Simulation summary

| Formula | Space group | System | Theory | Remark | Result | expt. |
|---|---|---|---|---|---|---|
| Mg4TeS2Se | Pmm2 | - | r²SCAN | - | average bond length from Te to its 4 closest atoms 2.745 angstrom | - |
| SbNbO4 | Cmc21 | -0.8% biaxial strain in the (001) plane | PET-MAD-S 1.6+D3(BJ) (machine-learned potential) | - | average volume per atom 14 Å³ per atom | unstrained SbNbO4 (Pna21): volume = 13.47 Å³/atom (diffraction) |
| WNbCSn | P-3m1 | - | OFR2 | - | electronic density of states near the Fermi level (within about 0.2 eV) 0.564 states/eV per atom | - |
| RbLiCdTe2 | I-4m2 | - | GGA-PBEsol | - | average volume per atom 31 Å³ per atom | - |
| CdSnGeZnO4 | Pm | +1.5% shear strain between [010] and [001] | MS-PBEl | - | strain energy 0.526 meV atom⁻¹; shear stress 0.261 GPa | - |
| AuCuIn4 | P4/mmm | - | PET-MAD-S 1.6 (machine-learned potential) | - | formation enthalpy -0.2 eV/atom | - |
| YFeO3 | R-3c | at the lattice parameters of LaFeO3 | r²SCAN | - | maximum atom-resolved spin moment 4.108 μB | - |
| LaMg3 | P6_3/mmc | - | GGA-PBEsol | - | electronic density of states near the Fermi level (within about 0.2 eV) 0.942 states/eV per atom | - |
| GaB3N4 | P-43m | - | GGA-PBEsol | - | HV (empirical estimate) 36.22 GPa; vL (polycrystal) 11.75 km/s; shear sound speed (polycrystalline) 7.216 km/s; elastic-constant Debye temperature TD 1232 K | - |
| GaAl2P3 | C222 | - | PET-OMAD-S (machine-learned potential) | - | elastic-constant Debye temperature TD 466.1 K | - |
| CaZr2Ir2 | I4/mmm | - | rev-vdW-DF2 | - | wavenumber of the lowest-lying optical phonon at the Brillouin zone centre (negative if imaginary) 95.47 cm⁻¹ | - |
| BaMgOPo | P6_3mc | - | PBEsol+U | - | hole effective mass mh* harmonically averaged over directions 0.364 m_e | - |
| Li2SrI4 | C2/m | - | HSE | - | theoretical band gap 5.1 eV | - |
| alpha′-Ag3In | Pm-3m | +0.5% uniaxial strain along [111] | LAK | doubtful: the k-mesh, or the interpolation on it, may be too coarse | strain energy 0.005 meV atom⁻¹; uniaxial stress σ (positive in tension) 0.132 GPa | - |
| Cs2HgS2 | I4/mmm | - | PET-OMat-S (machine-learned potential) | - | formation enthalpy -0.9 eV/atom | - |
| K4Be4AsP3 | Imm2 | - | GGA-PBEsol | - | shear sound speed (polycrystalline) 3.851 km/s; elastic-constant Debye temperature TD 460.2 K | - |